DFT results

| compound | symmetry | system | functional | remark | result | observed |
|---|---|---|---|---|---|---|
| NaLa2RuO6 | P21/c | Sr substituting for La, 1 in 8 | HSE06 hybrid DFT | not the ground state; doubtful | calculated widest band gap in the vicinity of the Fermi level 1.053 eV | - |
| monoclinic Mg$_3$Cd$_3$S$_4$Te$_2$ | Cm | - | HISS+SOC | - | calculated widest band gap in the vicinity of the Fermi level 1.901 eV; calculated E$_{LUMO}$ − E$_{HOMO}$ 1.901 eV | - |
| Ba3Y4O9 | R3 | Au substituting for Y (site 4 of 4), 6.25% Au | DFT (PBEsol) | - | calculated widest band gap in the vicinity of the Fermi level 1.486 eV; calculated E$_{LUMO}$ − E$_{HOMO}$ 0.614 eV | undoped Ba3Y4O9 (R3): band gap = 5.59 eV (powder, diffuse reflectance) |
| rhombohedral Sc$_2$GeSe$_4$ | R3m | neutral V$_{\mathrm{Se}}$ center (site 4 of 4), 28-atom cell | HSE12 | - | calculated widest band gap in the vicinity of the Fermi level 0.701 eV; calculated E$_{LUMO}$ − E$_{HOMO}$ 0.701 eV | - |
| trirutile Ta$_2$VO$_6$ | - | - | HSE06 hybrid DFT | not the ground state | calculated widest band gap in the vicinity of the Fermi level 1.324 eV; calculated E$_{LUMO}$ − E$_{HOMO}$ 1.324 eV; maximum local spin moment 2.302 μ_B | - |
| monoclinic SnTaNbO$_6$ | Cm | neutral V$_{\mathrm{O}}$ center (site 5 of 6), 27-atom cell | HSE06 hybrid DFT | - | calculated widest band gap in the vicinity of the Fermi level 2.415 eV; calculated E$_{LUMO}$ − E$_{HOMO}$ 2.415 eV | - |
| monoclinic CaGe$_2$O$_5$ | - | Na$_{\mathrm{Ca}}$ center, 1 in 4 | HISS | doubtful | calculated widest band gap in the vicinity of the Fermi level 3.507 eV | - |
| Rb2ZnPo2 | Ibam | B substituting for Zn, 1 in 6 | HSE06 hybrid DFT | doubtful: the moment doesn't fit the electron count, so bands are partly filled on this k-mesh | calculated widest band gap in the vicinity of the Fermi level 1.573 eV; calculated E$_{LUMO}$ − E$_{HOMO}$ 0.000 eV; cell spin magnetic moment 0.500 μ_B; maximum local spin moment 0.103 μ_B | - |
| triclinic Cd$_4$Zn$_2$STe$_5$ | P1 | Mg$_{\mathrm{Zn}}$ center (site 1 of 2), 1 in 6 | DD-RSH-CAM | - | calculated widest band gap in the vicinity of the Fermi level 1.831 eV; calculated E$_{LUMO}$ − E$_{HOMO}$ 1.831 eV | - |
| monoclinic Ba$_2$LaNbO$_6$ | C2/m | - | HSE06 hybrid DFT | - | calculated widest band gap in the vicinity of the Fermi level 4.640 eV; calculated E$_{LUMO}$ − E$_{HOMO}$ 4.640 eV | - |
| cubic PtNiC$_6$N$_6$ | Fm-3m | neutral V$_{\mathrm{N}}$ center, 28-atom cell | DFT (PBEsol) | doubtful: two programs disagree under PBEsol | calculated widest band gap in the vicinity of the Fermi level 0.690 eV | - |
| gamma-Si$_3$N$_4$ | - | Mg$_{\mathrm{Si}}$ center (6-fold site), 16.7% Mg | DD-PBE0 | - | calculated widest band gap in the vicinity of the Fermi level 2.324 eV; calculated E$_{LUMO}$ − E$_{HOMO}$ 0.000 eV; cell spin magnetic moment 1.971 μ_B; maximum local spin moment 0.253 μ_B | undoped Si3N4 (cubic spinel, Fd-3m): band gap = 4.8 eV (powder, soft X-ray absorption and emission spectroscopy) |